Hf4CN3 (Cmmm) (lattice parameters set to Ti4CN3 values) was studied in vdW-DF3-opt2, where its near-Fermi-level density of states (DOS, window half-width ≈ 0.2 eV) equals 0.225 states/eV per atom. WMo2Pt (P4/mmm) was studied in LDA, where its near-Fermi-level density of states (DOS, window half-width ≈ 0.2 eV) equals 0.796 states/eV per atom, its average vF equals 6.178 10⁵ m/s, its G_Hill equals 134.9 GPa, its VRH Young's modulus equals 354.2 GPa, its elastic stiffness coefficient c11 equals 418.5 GPa and its elastic stiffness coefficient c12 equals 263.2 GPa. Within r2SCAN, MgAuAl4 (C2/m) is found to have a near-Fermi-level density of states (DOS, window half-width ≈ 0.2 eV) of 0.341 states/eV per atom. Within MS-PBEl, Mo2Al3 (C2/m) is found to have a near-Fermi-level density of states (DOS, window half-width ≈ 0.2 eV) of 0.638 states/eV per atom. C54 titanium disilicide (Fddd) was studied in LDA, where its near-Fermi-level density of states (DOS, window half-width ≈ 0.2 eV) equals 0.378 states/eV per atom. Within PBEsol, BaPt3Ge2 (P6/mmm) (remark: doubtful) is found to have a near-Fermi-level density of states (DOS, window half-width ≈ 0.2 eV) of 0.633 states/eV per atom. Within TM, TiSnTe4 (P3m1) is found to have a near-Fermi-level density of states (DOS, window half-width ≈ 0.2 eV) of 0.479 states/eV per atom. Within r2SCAN, HfPtS2 (R-3m) is found to have a near-Fermi-level density of states (DOS, window half-width ≈ 0.2 eV) of 0.563 states/eV per atom, an average vF of 3.246 10⁵ m/s, a ħω_p (directional average) of 3.248 eV, an unscreened plasma energy in the basal plane of 2.991 eV, a Drude ħω_p (c-axis component) of 3.708 eV and a ⟨ρλ⟩ (orientational average) of 19.12 10⁻¹⁶ Ω m². Within r2SCAN, indium(I) sulfide (In2S) (R-3m) is found to have a near-Fermi-level density of states (DOS, window half-width ≈ 0.2 eV) of 0.307 states/eV per atom. Co2HfSi2 (I4/mmm) was studied in LDA, where its near-Fermi-level density of states (DOS, window half-width ≈ 0.2 eV) equals 0.534 states/eV per atom. Within v2-sregTM, BaIrCuZn (R3m) is found to have a near-Fermi-level density of states (DOS, window half-width ≈ 0.2 eV) of 0.494 states/eV per atom and an average vF of 4.542 10⁵ m/s. MoSi3C4 (P3m1) was studied in HSE06, where its near-Fermi-level density of states (DOS, window half-width ≈ 0.2 eV) equals 0.124 states/eV per atom. Within TM, CrMo3Ru2 (R-3m) (under biaxial strain of +1.2% in the (11-20) plane) is found to have a near-Fermi-level density of states (DOS, window half-width ≈ 0.2 eV) of 0.695 states/eV per atom, an energy relative to the unstrained structure of 5.835 meV/atom and an avg. in-plane stress (+ = tension) of 5.497 GPa. MgTiZnPt (F-43m) was studied in PBEsol, where its near-Fermi-level density of states (DOS, window half-width ≈ 0.2 eV) equals 0.488 states/eV per atom, its average vF equals 2.887 10⁵ m/s, its G_Hill equals 52.97 GPa, its VRH Young's modulus equals 140.4 GPa, its ħω_p (directional average) equals 2.489 eV and its ⟨ρλ⟩ (orientational average) equals 20.56 10⁻¹⁶ Ω m². Within LDA, vanadium diselenide (VSe2) (P63mc) (lattice parameters set to VS2 values) is found to have a near-Fermi-level density of states (DOS, window half-width ≈ 0.2 eV) of 0.777 states/eV per atom. Ti3W5 (Im-3m) was studied in OFR2, where its near-Fermi-level density of states (DOS, window half-width ≈ 0.2 eV) equals 1.292 states/eV per atom. Ba2Au2Sn (Immm) (under biaxial strain of +1.5% in the (100) plane) was studied in LDA (VWN), where its near-Fermi-level density of states (DOS, window half-width ≈ 0.2 eV) equals 0.379 states/eV per atom. Hf2ZrSe2Te4 (P3m1) was studied in r2SCAN, where its near-Fermi-level density of states (DOS, window half-width ≈ 0.2 eV) equals 0.150 states/eV per atom. BaMgPd2Zn (I-4m2) was studied in LDA, where its near-Fermi-level density of states (DOS, window half-width ≈ 0.2 eV) equals 0.370 states/eV per atom. Within PBEsol, YIrZn (Cmcm) is found to have a near-Fermi-level density of states (DOS, window half-width ≈ 0.2 eV) of 0.453 states/eV per atom, a G_Hill of 51.65 GPa, a VRH Young's modulus of 136.8 GPa, a ħω_p (directional average) of 3.874 eV, a ⟨ρλ⟩ (orientational average) of 16.88 10⁻¹⁶ Ω m² and a ν (Hill average) of 0.324. L12 FePd3 (Pm-3m) was studied in HSEsol, where its near-Fermi-level density of states (DOS, window half-width ≈ 0.2 eV) equals 0.321 states/eV per atom, its DOS spin polarization near EF equals -52.28 % and its maximum local spin moment equals 3.820 Bohr magnetons. When it is measured, the ordered moment is 2.73 μB (ordered AuCu3 type, for Fe). Within LDA, Ga2AlAsP4 (Amm2) is found to have a near-Fermi-level density of states (DOS, window half-width ≈ 0.2 eV) of 0.204 states/eV per atom. Within r2SCAN+rVV10, InB3P3Sb (P3m1) is found to have a near-Fermi-level density of states (DOS, window half-width ≈ 0.2 eV) of 0.159 states/eV per atom. Ga3AlAs3N (Pmm2) (lattice parameters set to Ga3AlP3N values) was studied in HSE06, where its near-Fermi-level density of states (DOS, window half-width ≈ 0.2 eV) equals 0.017 states/eV per atom.